Simulation summary

GGA-PBE predicts that cobalt palladium lead germanide (Co5Pd3Pb2Ge2) (Pmm2, orthorhombic) (external pressure of 4.5 GPa) has a mean atomic volume of 14.3 Å^3/atom.

LDA gives 1T-tin(IV) selenide (P-3m1, trigonal) a mean atomic volume of 24.5 Å^3/atom. When SnSe2 (P-3m1) is measured, the volume is 25.74 Å³/atom (diffraction).

PET-OMAD-S (machine-learned potential) predicts that GaInPSb (Pm, monoclinic) (under uniaxial strain of -0.75% in the [100] direction) has a mean atomic volume of 26.7 Å^3/atom.

PET-OMAD-S (machine-learned potential) predicts that PdPt3Ge4 (Pm) (+1.5% biaxial strain in the (010) plane) has a mean atomic volume of 16.2 Å^3/atom.

GGA-PBE gives WO3 (Cmcm) (-3% uniaxial strain along [100]) a mean atomic volume of 14.2 Å^3/atom. Experiment gives unstrained WO3 (P21/c) a volume of 13.22 Å³/atom (diffraction).

MACE-MPA-0 (machine-learned potential) gives hafnium zirconium oxide (HfZr3O8) (I-42m, tetragonal) a mean atomic volume of 11.7 Å^3/atom.

MACE-MPA-0 (machine-learned potential) predicts that strontium hafnium titanium oxide (Sr2HfTiO6) (P4/mmm, tetragonal) (external pressure of 5 GPa) has a mean atomic volume of 12.9 Å^3/atom.

LDA predicts that Pb2SSe (P4mm) has a mean atomic volume of 25.9 Å^3/atom.

rev-vdW-DF2 gives AlB2Ga3N6 (Amm2, orthorhombic) a mean atomic volume of 12.6 Å^3/atom.

GFN1-xTB (tight binding) gives In6PN5 (P31m) a mean atomic volume of 18.7 Å^3/atom.

r²SCAN+D3(BJ) gives GaAlNP (Pmm2) (+1% biaxial strain in the (001) plane) a mean atomic volume of 15.1 Å^3/atom.

PET-OMat-S (machine-learned potential) gives delta-TiH2 (Fm-3m) (at 6 GPa) a mean atomic volume of 6.9 Å^3/atom. Experimentally, TiH2 (Fm-3m) at ambient pressure has a volume of 7.42 Å³/atom (diffraction).

GGA-PBE gives scandium indium nitride (Sc3InN4) (C2/m, monoclinic) (under uniaxial strain of -1.5% in the [001] direction) a mean atomic volume of 11.8 Å^3/atom.

GGA-PBEsol gives Ta2NbN3 (Cm) (-1% biaxial strain in the (001) plane) a mean atomic volume of 10.5 Å^3/atom.

PET-MAD-S 1.6 (machine-learned potential) predicts that Ni2AgSn (Fm-3m) (+3% uniaxial strain along [111]) has a mean atomic volume of 14.7 Å^3/atom.

PET-OMat-S (machine-learned potential) predicts that potassium gold sulfide (KAuS5) (Ibam, orthorhombic) has a mean atomic volume of 28.0 Å^3/atom. When it is measured, the volume is 24.59 Å³/atom (diffraction).

LDA gives MnFe2Ni intermetallic (P4/mmm, tetragonal) (remark: doubtful) a mean atomic volume of 10.0 Å^3/atom.

LDA predicts that AuAg2In3 intermetallic (Amm2, orthorhombic) has a mean atomic volume of 19.3 Å^3/atom.

r²SCAN gives Cu4Ag2GaSn (Amm2) a mean atomic volume of 14.8 Å^3/atom.

GGA-PBE predicts that platinum gold indium germanide (PtAuIn2Ge2) (R-3m, rhombohedral) (under uniaxial strain of +1.6% in the [11-20] direction) has a mean atomic volume of 22.1 Å^3/atom.

GGA-PBE gives cobalt palladium silicide (CoPdSi2) (P21, monoclinic) a mean atomic volume of 12.6 Å^3/atom.

GGA-PBEsol gives cesium potassium selenide (CsKSe) (F-43m, cubic) a mean atomic volume of 43.0 Å^3/atom.

GFN1-xTB (tight binding) predicts that gallium aluminum phosphide (GaAlP2) (P-4m2, tetragonal) (under uniaxial strain of -0.75% in the [100] direction) has a mean atomic volume of 21.8 Å^3/atom.

PET-OMat-S (machine-learned potential) gives rubidium silver copper bromide (RbAgCuBr4) (P42/mmc, tetragonal) (biaxial ε∥ = +2%, (100) plane) a mean atomic volume of 38.0 Å^3/atom.

PET-MAD-S 1.6 (machine-learned potential) predicts that Al5InGa2Sb2As6 (Pm) has a mean atomic volume of 25.1 Å^3/atom.

r²SCAN+rVV10 gives indium gallium tungsten oxide (In3Ga3WO12) (R3, rhombohedral) (biaxial ε∥ = +2%, (0001) plane) a mean atomic volume of 11.5 Å^3/atom.

GGA-PBE predicts that magnesium scandium lutetium oxide (MgScLuO4) (I4mm, tetragonal) has a mean atomic volume of 11.5 Å^3/atom.

GGA-PBEsol gives N8Pb3Si3 (Pm, monoclinic) a mean atomic volume of 13.9 Å^3/atom.

GGA-PBEsol gives Ni2Cu3 intermetallic (C2/m, monoclinic) a mean atomic volume of 10.9 Å^3/atom.

rigid-ion Morse (force field) gives zinc metasilicate ilmenite a mean atomic volume of 9.1 Å^3/atom. In the lab, ZnSiO3 (C2/c) shows a volume of 11.05 Å³/atom (diffraction).

GGA-PBE gives hafnium zirconium niobium nitride (Hf3ZrNb2N6) (P3m1, trigonal) (biaxial ε∥ = +2.4%, (0001) plane) a mean atomic volume of 11.7 Å^3/atom.

RPBE predicts that titanium molybdenum aluminum carbide (Ti2MoAlC2) (P63mc, hexagonal) (external pressure of 2.5 GPa) has a mean atomic volume of 12.5 Å^3/atom.